First-principles data

With SevenNet-0+D3(BJ) (machine-learned potential), we obtain for KLaSn2O6 (P4/mmm) (remark: without LO-TO splitting) a top zone-centre optical mode of 741 cm-1.

Calculations on SrIn2P2 (P6_3/mmc, No. 194) with RPBE (remark: without LO-TO splitting) yield a top zone-centre optical mode of 266 cm-1.

With PET-OMat-S+D3(BJ) (machine-learned potential), we obtain for InGaSeTe (P-6m2) (+0.5% biaxial strain in the (0001) plane) (remark: without LO-TO splitting) a top zone-centre optical mode of 269 cm-1.

With GFN1-xTB (tight binding), we obtain for a freestanding sheet of MoSSe (ε_biax = +1.5% in plane) (remark: without LO-TO splitting) a top zone-centre optical mode of 366 cm-1.

With SevenNet-0 (machine-learned potential), we obtain for ThRu2Ge2 (I4/mmm) (remark: without LO-TO splitting) a top zone-centre optical mode of 214 cm-1.

With PBEsol, we obtain for RbMgBi (P4/nmm, No. 129) (remark: without LO-TO splitting) a top zone-centre optical mode of 242 cm-1.

Calculations on ordered InTe0.5S0.5 (Ima2, No. 46) with PET-OMat-S (machine-learned potential) (remark: without LO-TO splitting) yield a top zone-centre optical mode of 283 cm-1.

With r2SCAN, we obtain for ScGaGeSiO7 (P1, No. 1) (remark: without LO-TO splitting) a top zone-centre optical mode of 1075 cm-1.

With PET-MAD-S 1.6+D3(BJ) (machine-learned potential), we obtain for CaZnAsI (R3m, No. 160) (remark: doubtful: it relaxed to a cell whose proportions differ from the given one's by over 8%; without LO-TO splitting) a top zone-centre optical mode of 226 cm-1.

Calculations on SiSn (P63mc) with WC (remark: without LO-TO splitting) yield a top zone-centre optical mode of 344 cm-1.

Experiment gives GeO2 (rutile-type, P42/mnm) a highest zone-centre phonon of 873 cm⁻¹ (300 K, micro-Raman spectroscopy). Calculations on β-quartz germania with r2SCAN+D3(BJ) (remark: without LO-TO splitting) yield a top zone-centre optical mode of 1052 cm-1.

Calculations on TiInO3 (R3c, No. 161) with SevenNet-l3i5 (machine-learned potential) (remark: without LO-TO splitting) yield a top zone-centre optical mode of 561 cm-1.

With r2SCAN, we obtain for BiScAl2O6 (I-42m, No. 121) (remark: without LO-TO splitting) a top zone-centre optical mode of 781 cm-1.

Calculations on Nb2TiRe (P2/m) (+1.2% biaxial strain in the (001) plane) with PBEsol (remark: without LO-TO splitting) yield a top zone-centre optical mode of 256 cm-1.

With MACE-MPA-0 (machine-learned potential), we obtain for Ba2BiSbO6 (R-3) (remark: without LO-TO splitting) a top zone-centre optical mode of 665 cm-1.

Experimentally, unstrained C (P63/mmc) has a highest zone-centre phonon of 1338 cm⁻¹ (polycrystal, UV Raman). Calculations on graphite (carbon) (P6_3/mmc, No. 194) ((0001)-plane biaxial strain: +3%, cell clamped out of plane) with GFN1-xTB (tight binding) (remark: without LO-TO splitting) yield a top zone-centre optical mode of 1247 cm-1.

Calculations on Mg3SeTe2 (Imm2, No. 44) with MACE-MPA-0 (machine-learned potential) (remark: without LO-TO splitting) yield a top zone-centre optical mode of 254 cm-1.

Measurements on unstrained NbP (I41md) find a highest zone-centre phonon of 391 cm⁻¹ (single crystal, Raman at room temperature). Calculations on niobium phosphide (I4_1md, No. 109) ((001)-plane biaxial strain: +2.25%, cell clamped out of plane) with PBE (remark: without LO-TO splitting) yield a top zone-centre optical mode of 363 cm-1.

Calculations on GaAlN2 (P3m1) (-2.25% uniaxial strain along [11-20]) with LDA (remark: without LO-TO splitting) yield a top zone-centre optical mode of 723 cm-1.

Calculations on ε-dititanium nitride (-1.5% [100] uniaxial strain) with MACE-MPA-0 (machine-learned potential) (remark: without LO-TO splitting) yield a top zone-centre optical mode of 571 cm-1.

Calculations on PtNi3SiGe3 (Pm, No. 6) with PET-OMat-S (machine-learned potential) (remark: without LO-TO splitting) yield a top zone-centre optical mode of 375 cm-1.

Calculations on thallium(I) fluoride (F-43m, No. 216) with PBE (remark: without LO-TO splitting) yield a top zone-centre optical mode of 137 cm-1.

With MACE-MPA-0 (machine-learned potential), we obtain for Ga2AlInAsBi3 (Cm, No. 8) (remark: without LO-TO splitting) a top zone-centre optical mode of 255 cm-1.

Calculations on ordered Sc0.25Ga0.5Al0.25N (P-42m, No. 111) with PET-MAD-S 1.6 (machine-learned potential) (remark: without LO-TO splitting) yield a top zone-centre optical mode of 719 cm-1.